First-principles data

At the PBEsol level, triclinic Ba₂TlInBr₅Cl (space group P1) shows a theoretical smallest direct gap of 3.412 eV.

At the M06-2X level, rhombohedral MgCdHg₃S₅ (space group R3m) (-4.5% biaxial strain in the (10-10) plane) shows a theoretical smallest direct gap of 3.418 eV.

According to optB88-vdW, Ni2SnIn (space group P4/mmm) has a volume of 15.9 Å³ per atom.

According to r2SCAN, monoclinic Ag₃ZrF₇ (space group Cm) (remark: without LO-TO splitting) has a highest zone-center phonon frequency of 546 cm⁻¹.

At the BEEF-vdW level, cubic MoNiAl₂ (space group Fm3̄m) shows a volume of 13.8 Å³ per atom.

According to PBEsol, Zr3TiZn2N2 (space group Pm) has a formation energy of -1.08 eV per atom.

At the PBEsol level, WMo3 (space group Immm) shows a lowest optical phonon at the zone centre (negative if imaginary) of 138.2 cm⁻¹, an electron-phonon coupling constant λ of 0.381 and an electrons' mean free path at 300 K of 13.72 nm.

According to PET-OMAD-S (machine-learned potential), monoclinic Cs₂BaZn₂Se₄ (space group C2/m) has a volume of 32.5 Å³ per atom.

At the r2SCAN level, monoclinic Y₄Co₄InGa (space group C2/m) shows a mean distance from Ga to its 4 nearest neighbours of 2.561 Å and a mean distance from In to its 4 nearest neighbours of 2.690 Å.

According to HSE06, GaAl3AsP2Sb (space group Amm2) has a formation energy of -0.49 eV per atom.

At the r2SCAN level, cubic Ti₆PdIn (space group Pm3̄) shows a formation energy of -0.25 eV per atom.

At the r2SCAN level, tetragonal Hf₂CrAuC (space group P4/mmm) (at 4 GPa) shows a lowest optical phonon at the zone centre (negative if imaginary) of 88.18 cm⁻¹.

At the HSE06+D3(BJ) level, rhombohedral BSF (space group R3m) shows a theoretical band gap of 5.02 eV.

At the HSE06 level, hexagonal ThTlInF₆ (space group P6̄) (+3% biaxial strain in the (0001) plane) shows a theoretical band gap of 3.51 eV.

According to HSE06, GaAl3P3Sb (space group Cm) (-2% uniaxial strain along [010]) has a theoretical smallest direct gap of 0.878 eV, an energy relative to the unstrained cell of 3.541 meV/atom and a uniaxial stress, positive in tension of -2.545 GPa.

According to r2SCAN, monoclinic Zn₂Hg₂Se₂STe (space group Pm) has a density of 6.669 g/cm³, a mean distance to the nearest neighbour of 2.490 Å, a lattice constant a of 6.917 Å, a lattice constant b of 4.183 Å, a lattice constant c of 7.312 Å and a β of the conventional cell of 90.56 °.

According to r2SCAN+D3(BJ), SiP (space group R-3m) has a formation energy of -0.17 eV per atom. Measurements on SiP (Cmc21) find a formation enthalpy of -62 kJ/mol (298 K, relative to white phosphorus).

According to Vashishta (force field), hexagonal silicon(IV) oxide (space group P6₃22) (+0.8% uniaxial strain along [0001]) has an energy relative to the unstrained cell of 0.213 meV/atom and a uniaxial stress, positive in tension of 0.602 GPa.

At the PBEsol level, rhombohedral Ga₄Al₂BP₇ (space group R3m) shows a formation energy of -0.34 eV per atom.

At the MEAM (force field) level, tetragonal CoPt₈ (space group I4/mmm) (at 15 GPa) (remark: without LO-TO splitting) shows a highest zone-center phonon frequency of 209 cm⁻¹.

According to r2SCAN, tetragonal Zn₂SSe (space group P4̄m2) (+0.8% biaxial strain in the (001) plane) has an energy relative to the unstrained cell of 0.729 meV/atom and a mean in-plane stress, positive in tension of 0.685 GPa.

According to r2SCAN+D3(BJ), trigonal InGa₂AlP₄ (space group P3m1) has a formation energy of -0.49 eV per atom.

According to r2SCAN, tetragonal MgCdZn₂Te₄ (space group P4̄m2) has a formation energy of -0.67 eV per atom.

According to r2SCAN0, tetragonal magnesium boronitride (space group P4/mmm) (+3% biaxial strain in the (001) plane) has a volume of 11.0 Å³ per atom. When unstrained Mg3BN3 (P63/mmc) is measured, the volume is 12.46 Å³/atom (diffraction).